Computed values

crystal	space group	system	theory	remark	result	experiment
AlSb (aluminum antimonide)	I4̄m2, #119	point defect V_Al⁰, 54-atom supercell at +1.6% equibiaxial strain parallel to (001), Al-rich growth conditions	r²SCAN+rVV10	doubtful: it includes the strain energy of another functional's geometry	ΔE_f 3.0 eV	-
Cs2Se	Pnma	-	CHGNet 0.3.0 (machine-learned potential)	-	mean atomic volume 47 Å^3/atom	-
tetragonal stannous fluoride	-	point defect In_Sn, In doping level: 25%	PBE0@PBE	-	calculated HOMO-LUMO gap 2.003 eV; net spin magnetisation per cell 1 Bohr magnetons; largest atomic spin magnetic moment 0.291 Bohr magnetons	-
NiSi2	Fm-3m	(111) surface, 6.2 Å film	PBE	-	calculated energy gap 0.0 eV	-
half-Heusler MgCuBi(110) slab	F4̄3m, #216	film 9.0 angstroms in thickness	PBEsol	-	D(E) averaged from about 0.2 eV below to about 0.2 eV above E_F 0.196 states/eV per atom	-
Al1 As1 In2 Sb2	P3m1, #156	point defect Hᵢ⁰, 24-atom supercell	TPSS	-	calculated HOMO-LUMO gap 0.000 eV	-
La1 Se4 Y3	Pm3̄m, #221	-	revTPSS	-	D(E) averaged from about 0.4 eV below to about 0.4 eV above E_F 0.514 states/eV per atom	-
HfS₃ (hafnium trisulfide)	P2₁/m, #11	sheet, 2 monolayers	PBEsol	-	electron affinity 4.9 eV	-
Ge3 La2 Ni3 Pd1 Zn3	P3m1, #156	-	PET-OMat-S (machine-learned potential)	-	E_form -0.5 eV atom⁻¹	-
CuInTe₂ (copper indium telluride)	P3m1, #156	(112̄0) facet, film 6.6 angstroms in thickness	RPBE	-	ionization energy 4.7 eV	-
Cd1 Ni1 Sn1 Zn1	P3m1, #156	-	SevenNet-l3i5 (machine-learned potential)	-	elastic stiffness coefficient c44 12.70 GPa; Poisson's ratio ν_H in the Hill approximation 0.380; polycrystalline longitudinal elastic wave velocity v_l 3.252 km s⁻¹; polycrystalline transverse sound velocity 1.430 km s⁻¹; elastic Debye temperature θ_D 178.1 K	-
CuAu-ordered Ga2AsP	P-4m2	-	GW (G₀W₀@PBE)	-	calculated energy gap 1.5 eV	Ga2AsP (alloy, F-43m): band gap 2.0 eV (300 K)
NbP	I41md	(110) surface, 3.5 Å film	PBE	doubtful: it includes the strain energy of another functional's geometry	surface energy per unit area 2.1 J/m^2	-
HfTiO₄ (hafnium titanate)	P2₁/m, #11	(010) facet, film 5.5 angstroms in thickness	SevenNet-l3i5 (machine-learned potential)	-	surface energy per unit area 0.9 J/m^2	-
CrTe (chromium monotelluride)	Fm3̄m, #225	-	PBE	-	D(E) averaged from about 0.4 eV below to about 0.4 eV above E_F 0.467 states/eV per atom; spin polarisation in the vicinity of the Fermi level 88.01 %; largest atomic spin magnetic moment 3.728 Bohr magnetons	CrTe (NiAs type, P63/mmc): ordered moment 2.45 μB (for Cr)
Pd1 Sn1 Th1	F4̄3m, #216	-	AM05	-	calculated largest spacing between adjacent energy levels near the Fermi level 0.353 eV; calculated HOMO-LUMO gap 0.353 eV	-
Ga1 In1 N2(112̄0) slab	R3m, #160	film 5.1 angstroms in thickness	vdW-DF-cx	doubtful: it includes the strain energy of another functional's geometry	surface energy per unit area 1.7 J/m^2	-
Cu3Al	Pmmn	(100) surface, 6.4 Å film	PBE	-	D(E) averaged from about 0.2 eV below to about 0.2 eV above E_F 0.437 states/eV per atom	-
BPS₄ (boron thiophosphate)	I222, #23	point defect Ge_P, Ge doping level: 16.7%	PBE	doubtful	net spin magnetisation per cell 0.408 Bohr magnetons; largest atomic spin magnetic moment 0.057 Bohr magnetons	-
Cl1 N1 Zn2	P3m1, #156	point defect V_Zn⁰ (3-fold site), (0001) biaxial strain ε = +2% (indexed on the ordered crystal's axes), 36 atoms per cell, elemental reference states	LDA	doubtful: it includes the strain energy of another functional's geometry	ΔE_f 3.6 eV	-
NaSbO₂ (sodium antimonite)	C2/c, #15	-	LDA	-	mean atomic volume 14 Å^3/atom	-
Al1 Cu2 Ga1 O4	P3̄m1, #164	point defect Hg_Cu, 1 in every 8 substituted	PBE	-	energy of substitution 1.9 eV	-
C3 Ta2 Ti1(110) slab	I4/mmm, #139	film 8.8 angstroms in thickness	PBEsol	-	surface energy per unit area 1.8 J/m^2	-
rutile ruthenium(IV) oxide	-	point defect V_O⁰, 24-site supercell, μ_O at the O-rich limit	PBEsol	-	ΔE_f 3.9 eV	-